Simulation summary

InGaAlP3 [Imm2, #44] by HSE06@PBE -> theoretical E_g^dir 2.278 eV
Sr2ZrGeO6 [Amm2, #38] by r2SCAN+rVV10 (remark: doubtful: the cell is unstable against strain in DFT) -> K_0 127 GPa
PdMn [P4/mmm] by LDA (remark: doubtful: the run may have ended in a false, metastable or unconverged electronic or spin state) -> volume per atom 13.2 Å3/atom [measured: volume = 14.84 Å³/atom (diffraction)]
Sn2Si3 [Cm, #8], (001) plane strained biaxially by +2%, remaining dimensions unchanged by SevenNet-0 (machine-learned potential) (remark: without LO-TO splitting) -> maximum zone-center phonon frequency (no LO-TO splitting) 423 cm^-1
VMoS4 [P-6m2, #187], cell parameters taken from TaMoS4 by LDA -> density of electronic states g(E) within roughly 0.2 eV on either side of the Fermi level 0.460 states/eV per atom, DOS spin polarization near E_F -27.68 %, maximum site-projected spin moment 0.486 μ_B
Mo2SeS3, sheet, +0.8% uniaxial strain along the shortest lattice vector by PBEsol -> theoretical bandgap 1.68 eV
Ti2MoN3 [P-3m1, #164] by TPSS (remark: doubtful: it includes the strain energy of another functional's geometry) -> formation energy from the elements -1.27 eV/atom
ScTaO4 [Cmmm, #65], under biaxial strain of -1.2% in the (001) plane by PBE -> maximum first-shell O–neighbour separation r_max 2.148 Å, perpendicular strain ε_⊥ along the (001) normal 0.711 %
AgO2 [Cmcm] by PBE (remark: doubtful: it includes the strain energy of another functional's geometry) -> formation energy from the elements 0.42 eV/atom
Ti2PtS3Se3, sheet by PBE -> VBM depth below vacuum 5.38 eV
CaPd2Si2 [I4/mmm], on the lattice of EuPd2Si2 by PW91 -> density of electronic states g(E) within roughly 0.2 eV on either side of the Fermi level 0.520 states/eV per atom
Na2O [Pn-3m, #224], cell parameters taken from Ag2O by PBEsol (remark: without LO-TO splitting) -> maximum zone-center phonon frequency (no LO-TO splitting) 596 cm^-1
SbFeO2F2 [C2/c, #15], P = 6 GPa by r2SCAN -> maximum site-projected spin moment 4.150 μ_B
TiAl2 [Fm-3m, #225] by PW91 -> theoretical bandgap 0.00 eV
CdZnW2O8 [P2] by PBE -> formation energy from the elements -1.94 eV/atom
K2TaNbO6 [P4/mmm, #123], under biaxial strain of +1% in the (110) plane by HSE06@PBE -> theoretical bandgap 3.45 eV [measured: unstrained KTa0.5Nb0.5O3 (alloy): band gap = 3.6 eV]
Li3PS2Se2 [Fmm2, #42], -1.5% uniaxial strain parallel to [001] by PBE -> maximum first-shell P–neighbour separation r_max 2.229 Å, mean ε_trans 0.314 %
ZrMoN2 [R-3m, #166] by PET-OMat-S (machine-learned potential) -> isotropic shear modulus μ (Hill approximation) 74.37 GPa, polycrystalline Young's modulus (Hill) 205.4 GPa, C11 403.5 GPa, C12 289.2 GPa, C13 187.9 GPa, C33 455.3 GPa
cubic NiO by rVV10 (remark: not the ground state) -> volume per atom 9.6 Å3/atom [measured: volume = 9.12 Å³/atom (diffraction)]
Nb2Se5 [Pmm2] by MACE-MPA-0 (machine-learned potential) -> volume per atom 27.0 Å3/atom
NbN [I41md, #109] by PBE -> lowest optical phonon frequency at Γ (imaginary shown as negative) 212.7 cm^-1
GeSi11 [Pmm2, #25], [010] axis strained by +3%, remaining dimensions unchanged by HSE06 -> theoretical bandgap 0.96 eV
2H-Si, +2.4% uniaxial strain parallel to [1-100] by SCC-DFTB (tight binding) -> lowest optical phonon frequency at Γ (imaginary shown as negative) 124.3 cm^-1
Pb3Zn2S4Se [R3m, #160] by PBEsol -> volume per atom 25.2 Å3/atom